According to r²SCAN, AgGaOS (P21/c) (remark: has imaginary modes; without LO-TO splitting) has a highest optical phonon frequency at Γ of 787 cm-1.
According to r²SCAN, gamma′-PtFe3N (remark: without LO-TO splitting) has a highest optical phonon frequency at Γ of 673 cm-1.
According to r²SCAN, Rh2PrGe2 (I4/mmm) (remark: without LO-TO splitting) has a highest optical phonon frequency at Γ of 251 cm-1.
At the r²SCAN+rVV10 level, VAg3S4 (P-43m) (remark: without LO-TO splitting) shows a highest optical phonon frequency at Γ of 393 cm-1.
According to r²SCAN, hexagonal BaTiS3 (P63/mmc) (remark: has imaginary modes; without LO-TO splitting) has a highest optical phonon frequency at Γ of 423 cm-1. As measured, BaTiS3 (P63/mmc) has a highest zone-centre phonon of 380 cm⁻¹ (Raman at room temperature).
At the r²SCAN level, SrBaGe (Pnma) (remark: without LO-TO splitting) shows a highest optical phonon frequency at Γ of 141 cm-1.
According to r²SCAN+U, CoK2F4 (C2/m) (remark: without LO-TO splitting) has a highest optical phonon frequency at Γ of 456 cm-1.
According to r²SCAN, Ag2SnF6 (P42/mnm) (remark: has imaginary modes; without LO-TO splitting) has a highest optical phonon frequency at Γ of 567 cm-1.